Simulation summary

germanium tetrafluoride (GeF₄) in #43 by PET-MAD-S 1.6+D3(BJ) (machine-learned potential) (remark: doubtful: it relaxed to a cell whose proportions differ from the given one's by over 8%) => cell volume per atom 16 Å3/atom; vs lab value: GeF4 (I-43m): volume = 16.50 Å³/atom (diffraction)
NbVS5 in P4/nmm by PET-MAD-S 1.6 (machine-learned potential) => G_H 15.32 GPa, Hill-averaged Young's modulus 38.96 GPa, elastic modulus C11 88.38 GPa, elastic modulus C12 21.59 GPa, elastic modulus C13 14.71 GPa, elastic modulus C33 25.20 GPa
HfTi₂C₂ in #156, under 10 GPa pressure by HSE06 => theoretical E_g 0.0 eV
In5AsAlP7 in R3m, -3% biaxial strain in the (0001) plane by PET-OMat-S (machine-learned potential) => cell volume per atom 24 Å3/atom